DFT results

According to PBEsol, P6 Ta5 (P6₃/mcm) (+2.25% biaxial strain parallel to (10-10)) has a DOS near EF (about ±0.4 eV) of 0.430 states/eV per atom, an energy relative to the unstrained structure of 12.84 meV per atom and an average in-plane stress (tensile positive) of 5.510 GPa.
According to PBEsol, Ge1 Sb4 Si2 (P2₁/m) has a DOS near EF (about ±0.4 eV) of 0.326 states/eV per atom.
According to PBEsol, Si7C4Ge3 (Imm2) (+3% biaxial strain in the (001) plane, other dimensions held) has a DOS near EF (about ±0.4 eV) of 0.147 states/eV per atom, an energy relative to the unstrained structure of 22.18 meV per atom and an average in-plane stress (tensile positive) of 7.893 GPa.
At the SCAN level, B2 Si1 Ti5 (I4/mcm) (constrained to the V₅B₂Si lattice) shows a DOS near EF (about ±0.4 eV) of 1.056 states/eV per atom.
At the LDA level, TiMo2ReS8 (Pmm2) shows a DOS near EF (about ±0.4 eV) of 0.454 states/eV per atom.
According to PBE, Ba4BiAs (Cmcm) (+2.25% biaxial strain in the (100) plane, other dimensions held) has a DOS near EF (about ±0.4 eV) of 0.612 states/eV per atom and an average in-plane stress (tensile positive) of 1.294 GPa.
According to PBE+D3(BJ), Nb3MoS4Se4 (Pm) (remark: doubtful) has a DOS near EF (about ±0.4 eV) of 0.577 states/eV per atom.
According to PBE+D3(BJ), WMo2ReS8 (P3m1) (+1.5% biaxial strain in the (0001) plane) has a DOS near EF (about ±0.4 eV) of 0.268 states/eV per atom, an electron spin polarization in an energy window around EF of 16.17 %, a maximum atom-resolved spin moment of 0.353 Bohr magnetons, an energy relative to the unstrained structure of 3.911 meV per atom and an average in-plane stress (tensile positive) of 2.942 GPa.
According to BLYP, C1 Hf3 N2 (P2₁/m) (+1% biaxial strain parallel to (001)) has a DOS near EF (about ±0.4 eV) of 0.259 states/eV per atom.
According to PBEsol, Ca2 Ni6 P5 (I4/mmm) (uniaxial [001] strain of -1.5%) has a DOS near EF (about ±0.4 eV) of 0.535 states/eV per atom, an energy relative to the unstrained structure of 1.911 meV per atom and a uniaxial stress (tension positive) of -3.077 GPa.
According to PBEsol, N6 Nb3 Ta2 Zr1 (C2/m) (at p = 8 GPa) has a DOS near EF (about ±0.4 eV) of 0.394 states/eV per atom.
At the PBEsol level, InS (Fm-3m) shows a DOS near EF (about ±0.4 eV) of 0.439 states/eV per atom.
According to r2SCAN, S8 Ti5 Tl1 (C2/m) (+2.4% biaxial strain parallel to (001)) (remark: doubtful: the average over energy may be far from the value at the Fermi level itself, and can even change the other way) has a DOS near EF (about ±0.4 eV) of 0.634 states/eV per atom.
According to r2SCAN, Lu2CuGa8 (P4/mmm) has a DOS near EF (about ±0.4 eV) of 0.340 states/eV per atom.
At the LDA level, Al8 Ru4 Y1 (I4/mmm) (constrained to the YFe₄Al₈ lattice) shows a DOS near EF (about ±0.4 eV) of 0.659 states/eV per atom.
According to PBE, Pd1 Pt3 Si4 (Pmc2₁) (uniaxial [100] strain of -1.5%) has a DOS near EF (about ±0.4 eV) of 0.254 states/eV per atom.
According to r2SCAN, Ge2 Mo1 Nb1 Si2 (Pm) (-0.75% biaxial strain parallel to (001)) has a DOS near EF (about ±0.4 eV) of 0.301 states/eV per atom, an energy relative to the unstrained structure of 2.071 meV per atom and an average in-plane stress (tensile positive) of -2.781 GPa.
According to SCAN, Co1 Ni4 Si10 (I4/m) has a DOS near EF (about ±0.4 eV) of 0.205 states/eV per atom.
At the WC level, Fe2 Ga1 Mn1 (I4/mmm) (+1.5% biaxial strain parallel to (001)) shows a DOS near EF (about ±0.4 eV) of 0.842 states/eV per atom and a maximum atom-resolved spin moment of 2.230 Bohr magnetons.
According to LDA, Co7 Mo3 Nb3 (R3m) has a DOS near EF (about ±0.4 eV) of 1.166 states/eV per atom.
At the revPBE level, Nb2ZrMoO8 (Pmm2) (-1.5% uniaxial strain along [010]) shows a DOS near EF (about ±0.4 eV) of 0.837 states/eV per atom.
According to LDA, Al2 Be2 Ni1 Zn1 (Pm) (at p = 12 GPa) has a DOS near EF (about ±0.4 eV) of 0.301 states/eV per atom.
At the MS2 level, Al1 As1 Mg10 (Amm2) (uniaxial [010] strain of -2.4%) shows a DOS near EF (about ±0.4 eV) of 0.380 states/eV per atom.
At the PBE level, Co1 Cu5 Sn6 (R-3) (+3% biaxial strain parallel to (0001)) shows a DOS near EF (about ±0.4 eV) of 0.518 states/eV per atom, an energy relative to the unstrained structure of 14.20 meV per atom and an average in-plane stress (tensile positive) of 4.171 GPa.
At the PBE level, C2 N3 Nb6 Si1 (Amm2) (uniaxial [001] strain of -0.8%) shows a DOS near EF (about ±0.4 eV) of 0.526 states/eV per atom, an energy relative to the unstrained structure of 0.770 meV per atom and a uniaxial stress (tension positive) of -2.089 GPa.
According to PBEsol, Al6 Co2 Cu1 Ni1 Pt2 (Pmm2) (uniaxial [001] strain of +0.8%) has a DOS near EF (about ±0.4 eV) of 0.388 states/eV per atom, an energy relative to the unstrained structure of 0.454 meV per atom and a uniaxial stress (tension positive) of 1.550 GPa.
At the r2SCAN level, Fe3 Y1 (R-3m) shows a DOS near EF (about ±0.4 eV) of 0.866 states/eV per atom, an electron spin polarization in an energy window around EF of -64.78 % and a maximum atom-resolved spin moment of 2.707 Bohr magnetons. In the lab, Fe3 Y1 (R-3m) shows an ordered moment of 1.77 μB (polycrystal, for Fe, 2 K, mean over Fe sites).
At the PBE+D3(BJ) level, Mo1 Nb1 S3 Se1 (P3m1) shows a DOS near EF (about ±0.4 eV) of 0.363 states/eV per atom.
According to r²SCAN+rVV10, Re2 S4 Se3 Te1 W2 (Pm) (at p = 1.5 GPa) has a DOS near EF (about ±0.4 eV) of 0.368 states/eV per atom.
At the LDA level, Al3 B5 N8 (P3m1) shows a DOS near EF (about ±0.4 eV) of 0.179 states/eV per atom.
At the PBEsol level, Al7 Cu1 Ru8 (I4/mmm) (+0.5% biaxial strain parallel to (001)) shows a DOS near EF (about ±0.4 eV) of 0.836 states/eV per atom, an energy relative to the unstrained structure of 0.666 meV per atom and an average in-plane stress (tensile positive) of 1.624 GPa.
At the LDA level, yavapaiite-type BaMoP₂O₈ (uniaxial [001] strain of -1%) (remark: doubtful) shows a DOS near EF (about ±0.4 eV) of 0.256 states/eV per atom and an electron spin polarization in an energy window around EF of 87.98 %.